TiTa<sub>2</sub>MoAl<sub>8</sub> (space group Imm2) by PET-OMAD-S (machine-learned potential) => lowest zone-center optical phonon frequency (negative if imaginary) 86.08 cm-1
BaPd2P2 (space group I4/mmm), started as C2/m by PW91 (remark: doubtful: it includes the strain energy of another functional's geometry) => ΔE (vs. P4/mmm phase) 28.36 meV/atom
PdCo<sub>3</sub>GeSi<sub>3</sub> (space group Pm) by PBE => density of states within about 0.2 eV of the Fermi energy 0.350 states/eV per atom
monoclinic AlNbO<sub>4</sub>, -4.5% (001) biaxial strain, out-of-plane dimension fixed by SevenNet-l3i5 (machine-learned potential) => lowest zone-center optical phonon frequency (negative if imaginary) 121.2 cm-1
ZnSiN2 (space group P-6m2) by LDA (remark: doubtful: it includes the strain energy of another functional's geometry) => formation energy per atom 0.10 eV atom⁻¹
YF<sub>3</sub> (space group Pnma), +3% (001) biaxial strain by HSE06@PBE => calculated smallest direct gap 9.980 eV
orthorhombic SrCuO<sub>2</sub> by PBEsol+D3(BJ) => density of states within about 0.2 eV of the Fermi energy 0.177 states/eV per atom
Mn<sub>2</sub>FeCo (space group Pmm2), uniaxially strained by +2% along [001] by PBE (remark: doubtful) => longest Mn bond length in the first coordination shell 2.555 Å, average lateral strain -0.469 %
In<sub>3</sub>GaTe<sub>2</sub>S<sub>2</sub> (space group P3m1), +1.5% (0001) biaxial strain, out-of-plane dimension fixed by PBE+D3(BJ) => reciprocal of the direction-averaged inverse hole effective mass 0.221 m_0, energy difference ΔE with respect to the unstrained lattice 3.186 meV/atom, half-trace of the in-plane stress tensor (compression negative) 1.176 GPa
InGa<sub>3</sub>Te<sub>4</sub> (space group P3m1), -2% (0001) biaxial strain by PBE+D3(BJ) => unit cell dimension a 4.042 Å, c-axis lattice parameter 17.09 Å, density ρ 5.730 g/cc, ⟨d<sub>NN</sub>⟩ 2.614 Å, minimum first-shell distance around Ga 2.445 Å, longest Ga bond length in the first coordination shell 2.674 Å
polar orthorhombic HfO<sub>2</sub> (space group Pca2<sub>1</sub>), +2% (001) biaxial strain by PBE => calculated electronic band gap 4.39 eV [experiment: unstrained HfO2 (phase not stated): band gap = 5.5 eV]
Sr<sub>2</sub>Ti<sub>2</sub>Sb<sub>2</sub>OF<sub>2</sub> (space group I4/mmm) by r²SCAN => density ρ 5.315 g/cc, ⟨d<sub>NN</sub>⟩ 2.428 Å, unit cell dimension a 4.105 Å, c-axis lattice parameter 21.08 Å, mean distance between the antimony site and the 4 closest atoms 2.877 Å [experiment: a = 4.109 Å]
GeSiO<sub>4</sub> (space group Cmmm), uniaxially strained by +1.5% along [100] by PBEsol => longest Si bond length in the first coordination shell 1.831 Å, average lateral strain -0.176 %
HfZr<sub>2</sub>CN<sub>2</sub> (space group C2), uniaxially strained by +2.4% along [010] by PBE => atomic volume 12.5 Å3/atom
Hf<sub>2</sub>PtZn (space group P4mm) by revPBE => formation energy per atom -0.62 eV atom⁻¹
CoBr<sub>2</sub>, sheet by LAK => largest atomic spin magnetic moment 2.632 μB
Fe2AsBr (space group R-3m) by PBEsol (remark: doubtful) => largest atomic spin magnetic moment 1.975 μB
Fe<sub>2</sub>PtCo (space group Pmmm) by PBE => formation energy per atom -0.09 eV atom⁻¹
TiMnGa2 (space group Cmmm), +2.25% biaxial strain in the (001) plane by PBEsol => longest Ga bond length in the first coordination shell 2.820 Å, strain perpendicular to the (001) plane -2.142 %
TiCrC<sub>2</sub> (space group R-3m), uniaxially strained by -3.6% along [0001] by PET-OMat-S (machine-learned potential) => energy difference ΔE with respect to the unstrained lattice 14.04 meV/atom, σ (uniaxial, tension positive) -12.93 GPa
SrHfMn<sub>2</sub>Ga<sub>10</sub> (space group Pmmm) by PBEsol => density of states within about 0.4 eV of the Fermi energy 0.611 states/eV per atom
GaAlN<sub>2</sub> (space group P3m1), +2% (0001) biaxial strain, out-of-plane dimension fixed by PBEsol => electron band mass 0.22 m_0
Mg<sub>2</sub>CdZnO<sub>4</sub> (space group P4/mmm) by PW91 => calculated smallest direct gap 2.328 eV
Ta<sub>3</sub>Mo<sub>2</sub>CrN<sub>6</sub> (space group C2/m), -2.25% (001) biaxial strain by PET-OMat-S (machine-learned potential) => energy difference ΔE with respect to the unstrained lattice 18.27 meV/atom, half-trace of the in-plane stress tensor (compression negative) -13.73 GPa
VTaO<sub>4</sub> (space group Cmmm) by PBEsol => formation energy per atom -2.66 eV atom⁻¹
Mg<sub>4</sub>ZrGeO<sub>8</sub> (space group C2/m) by rigid-ion Morse (force field) => polycrystalline shear modulus in the Voigt-Reuss-Hill approximation 64.65 GPa, VRH Young's modulus 169.7 GPa, Hill-averaged Poisson ratio 0.312, longitudinal acoustic velocity (polycrystalline average) 7.616 km s⁻¹, transverse acoustic velocity v<sub>T</sub> in polycrystalline form 3.979 km s⁻¹, elastic Debye temperature θ<sub>D</sub> 590.5 K
Cd<sub>2</sub>SSe (space group R3m) by Stillinger-Weber (force field) => atomic volume 26.2 Å3/atom
Sn7C (space group P-43m), -4.5% biaxial strain in the (001) plane by PBE (remark: without LO-TO splitting) => top zone-centre optical mode 435 cm-1
W<sub>2</sub>TeO<sub>9</sub> (space group Cmmm), pressure: 10 GPa by GLLB-SC => calculated smallest direct gap 2.898 eV
TiAl (space group P-6m2), +3% (0001) biaxial strain by PBE => atomic volume 17.3 Å3/atom
SnSiO<sub>4</sub> (space group R-3m), pressure: 8 GPa by r²SCAN => unit cell dimension a 5.627 Å, c-axis lattice parameter 27.52 Å, density ρ 2.783 g/cc, ⟨d<sub>NN</sub>⟩ 1.650 Å, minimum first-shell distance around O 1.577 Å, longest O bond length in the first coordination shell 1.868 Å
La<sub>2</sub>CoIn<sub>8</sub> (space group P4/mmm) by PET-OMat-S (machine-learned potential) (remark: without LO-TO splitting) => top zone-centre optical mode 167 cm-1